Computed values

| Crystal | Symmetry | System | Functional | Volume [Å³ per atom] | expt. |
|---|---|---|---|---|---|
| Sc2In2AlN5 | R3m | - | PBE | 12 | - |
| ordered Mg$_{2}$Ge$_{0.5}$Si$_{0.5}$O$_{4}$ | P3m1, #156 | -1.6% uniaxial deformation along [0001] | PET-MAD-S 1.6 (machine-learned potential) | 11 | - |
| Sn2Zn2S3Se | P3m1 | - | PET-OMat-S (machine-learned potential) | 28 | - |
| SiC | Amm2, #38 | - | PBE | 11 | SiC (R3m): volume = 10.36 Å³/atom (diffraction) |
| SrB6 | Pm-3m | -1.6% uniaxial strain along [110] | PET-OMAD-S (machine-learned potential) | 10 | - |
| Ga$_{2}$AlNAs$_{2}$ | P3m1, #156 | ε$_{biax}$ = +1.5% in the (0001) plane | PBE | 20 | - |
| zinc-blende CdTe | F-43m | +1% uniaxial strain along [111] | PBEsol | 34 | unstrained CdTe (F-43m): volume = 34.01 Å³/atom (diffraction) |
| Cu$_{3}$AsP$_{2}$Cl$_{2}$ | Fmm2, #42 | pressurized to 4.5 GPa | PET-OMAD-S (machine-learned potential) | 18 | - |
| yttrium scandium gallium nitride YSc$_{2}$Ga$_{2}$N$_{5}$ | Imm2, #44 | +1.6% uniaxial deformation along [001] | r2SCAN+D3(BJ) | 11 | - |
| NbWSSe$_{3}$ | P3m1, #156 | - | PBE+D3(BJ) | 20 | - |
| sodium cobalt fluoride NaCoF$_{3}$ | Cmcm, #63 | - | PET-OMat-S (machine-learned potential) | 12 | NaCoF3 (Pnma): volume = 11.83 Å³/atom (293 K, diffraction) |
| GeBi$_{2}$S$_{2}$Te$_{2}$ | I$\bar{4}$m2, #119 | pressurized to 8 GPa | PBEsol | 26 | - |